DFT results

monoclinic ordered Sr$_{0.5}$Ca$_{0.5}$GeSe$_2$ in #10 (-2.4% (001) biaxial strain) was studied in DD-r2SCANH, where its calculated E$_{gap}$ equals 2.22 eV.
Within GGA-PBEsol, monoclinic GeCdSn$_2$SbAs$_3$ in #8 is found to have a calculated E$_{gap}$ of 0.00 eV.
Within HSE06+D3(BJ), trigonal Hf$_3$S$_3$SeTe$_2$ in #157 (+3.38% shear, axes [11$\bar{2}$0] and [0001]) is found to have a calculated E$_{gap}$ of 0.47 eV.
rhombohedral ordered In$_{0.2}$Ga$_{0.8}$P$_{0.8}$Sb$_{0.2}$ in #160 (+2.25% shear, axes [11$\bar{2}$0] and [1$\bar{1}$00]) was studied in HSE, where its calculated E$_{gap}$ equals 0.49 eV.
Within DFT-LDA, Cs4TlI4Cl in I4 (+1.6% uniaxial strain along [100], other dimensions held) is found to have a calculated E$_{gap}$ of 3.55 eV.
rhombohedral ScZn$_3$InO$_6$ in #160 was studied in HSE, where its calculated E$_{gap}$ equals 2.60 eV.
tetragonal Fr$_3$ScF$_6$ in #87 was studied in r²SCAN, where its calculated E$_{gap}$ equals 6.53 eV.
rhombohedral ordered Sr$_{0.5}$Ca$_{0.5}$Br in #166 (+1.5% [1$\bar{1}$00] uniaxial strain) was studied in HSE, where its calculated E$_{gap}$ equals 0.00 eV.
tetragonal La$_6$MnZnN$_2$ in #139 (+2.4% (110) biaxial strain) was studied in vdW-DF2, where its calculated E$_{gap}$ equals 0.00 eV.
tetragonal MgYIn$_2$O in #123 was studied in HSE, where its calculated E$_{gap}$ equals 0.00 eV.
trigonal HfW$_2$O$_8$ in #164 was studied in DD-r2SCANH, where its calculated E$_{gap}$ equals 6.80 eV.
monoclinic SrCa$_2$Cd$_3$O$_6$ in #12 was studied in HSE, where its calculated E$_{gap}$ equals 2.85 eV.
trigonal ZrTaSeTe$_3$ in #156 was studied in rev-vdW-DF2, where its calculated E$_{gap}$ equals 0.00 eV.
orthorhombic LaSe$_2$ in #71 (+1.5% (010) biaxial strain) was studied in HSE, where its calculated E$_{gap}$ equals 1.85 eV. Experiment gives LaSe2 (P21/c) a band gap of 1.06 eV (film, optical transmission).
Within DD-RSH-CAM, monoclinic GeBrI in #12 is found to have a calculated E$_{gap}$ of 3.02 eV.
monoclinic Rb$_6$Cl$_2$I$_3$Br in #5 was studied in DD-RSH-CAM, where its calculated E$_{gap}$ equals 6.86 eV.
Within r²SCAN, alpha-Zr$_2$N$_2$S (under uniaxial strain of -2.4% in the [0001] direction, other dimensions fixed) is found to have a calculated E$_{gap}$ of 0.92 eV. In the lab, Zr2N2S (P63/mmc) shows an optical gap of 2.9 eV (film, nanostructure, 99 nm, ellipsometry).
tetragonal Ir$_2$AgAuSn$_8$ in #139 (+2.25% shear, axes [001] and [100]) was studied in r²SCAN, where its calculated E$_{gap}$ equals 0.00 eV.
monoclinic ordered In$_{0.75}$Ga$_{0.25}$P$_{0.5}$Sb$_{0.5}$ in #8 (P = 3 GPa) was studied in HSEsol, where its calculated E$_{gap}$ equals 0.44 eV.
Within mBJ, rhombohedral ZnPbF$_6$ in #148 (+2% [1$\bar{1}$00] uniaxial strain) is found to have a calculated E$_{gap}$ of 3.31 eV.
Within vdW-DF2, MgAcGeBr in R-3m is found to have a calculated E$_{gap}$ of 0.94 eV.
orthorhombic Rb$_2$PdS$_2$ in #71 (under uniaxial strain of +1% in the [100] direction, other dimensions fixed) was studied in rVV10, where its calculated E$_{gap}$ equals 1.03 eV.
Ta2Ru2PtCo3 in C2/m was studied in r²SCAN, where its calculated E$_{gap}$ equals 0.00 eV.
BaCu2SnS2Se2 in C2 was studied in HSE, where its calculated E$_{gap}$ equals 1.80 eV. As measured, BaCu2SnS2Se2 (P31) has a band gap of 1.63 eV.